{"formula": "LiScIrP", "sg": "F-43m", "xc": "vdW-DF3-opt1", "formation enthalpy [eV/atom]": -0.81}
{"formula": "triclinic ordered CuIn0.5Al0.5Se1.5S0.5", "sg": "P1", "xc": "DFT (LDA)", "remark": "doubtful: it includes the strain energy of another functional's geometry", "formation energy referenced to the I-4 phases of Cu2InAlS4 and Cu2InAlSe4 [meV/atom]": 2.670}
{"formula": "orthorhombic Ca3BrCl5", "sg": "Amm2", "xc": "DFT (PBEsol)", "static k value": 10.8}
{"formula": "trigonal YHgO6I", "sg": "P312", "xc": "B1WC", "computed band-gap energy [eV]": 2.77}
{"formula": "orthorhombic CaPtH4", "sg": "Immm", "xc": "PET-OMAD-S (machine-learned potential)", "remark": "doubtful: it relaxed to a cell whose proportions differ from the given one's by over 8%", "volume [Å³/atom]": 10.4}
{"formula": "orthorhombic Ba3SnS4", "sg": "Pmm2", "case": "pressure: 4 GPa", "xc": "PBEsol+D3(BJ)", "computed band-gap energy [eV]": 0.94}
{"formula": "B-Ta2O5", "case": "pressure: 3 GPa", "xc": "DFT (r2SCAN)", "remark": "without LO-TO splitting", "highest phonon wavenumber at q = 0 (without LO–TO splitting) [cm⁻¹]": 965}
{"formula": "orthorhombic SrZnO2", "sg": "Pnma", "xc": "DD-r²SCANH", "computed smallest direct gap [eV]": 5.020, "observed": "SrZnO2 (Pnma): band gap = 3.95 eV (nanostructure, optical absorption edge)"}
{"formula": "Eu4PtPd", "sg": "C2/m", "xc": "DFT (r2SCAN)", "bulk modulus [GPa]": 18}
{"formula": "orthorhombic CsO", "sg": "Cmce", "case": "uniaxial [010] strain of +0.75%", "xc": "DFT (PBEsol)", "strain energy per atom [meV/atom]": 0.137, "stress along the uniaxial loading direction (positive for tension) [GPa]": 0.230}
{"formula": "monoclinic AgTaO3", "sg": "C2/m", "case": "ε_biax = -1.6% in the (010) plane", "xc": "DFT (r2SCAN)", "static k value": 16.7, "observed": "unstrained AgTaO3 (R3c): static permittivity = 150 (powder, dielectric measurement at 1 MHz)"}
{"formula": "rhombohedral Pb2CdSnSe4", "sg": "R3m", "case": "uniaxial [0001] strain of -0.8%", "xc": "DD-PBE0", "computed band-gap energy [eV]": 0.45}